{"formula": "InCe₃O", "sg": "Pm-3m, cubic", "xc": "HSEsol", "magnetic moment [μB/atom]": 0.7}
{"formula": "SiH", "sg": "P-3m1, trigonal", "case": "(0001) plane strained biaxially by -3%", "xc": "HSE06@PBE", "calculated band-gap energy [eV]": 2.6}
{"formula": "ordered Na₀.₈Li₀.₂Br", "sg": "I4/mmm, tetragonal", "case": "uniaxial strain ε = -1% along [001]", "xc": "DFT-PBE", "remark": "without LO-TO splitting", "maximum zone-center phonon frequency (no LO-TO splitting) [cm^-1]": 240}
{"formula": "CdI2-type stannic selenide", "xc": "PBE+D3", "cell volume per atom [Å^3/atom]": 27, "lab value": "volume = 25.64 Å³/atom (diffraction)"}
{"formula": "Sn2Pt3Se10", "sg": "P-3m1", "xc": "PBE+D3(BJ)", "cell volume per atom [Å^3/atom]": 22}
{"formula": "Al₂GaBP₄", "sg": "Pm, monoclinic", "case": "(001) plane strained biaxially by +1%", "xc": "MACE-MPA-0 (machine-learned potential)", "E_strained − E_unstrained [meV/atom]": 1.368, "⟨σ∥⟩ (tension positive) [GPa]": 1.185}
{"formula": "CoNiO₂", "sg": "R-3m, rhombohedral", "xc": "DFT-PBE", "average Fermi velocity [10⁵ m/s]": 2.257}
{"formula": "ZnSc2GeO6", "sg": "I4/m", "xc": "DFT-PBEsol", "mh* (harmonic average over directions) [m0]": 0.959}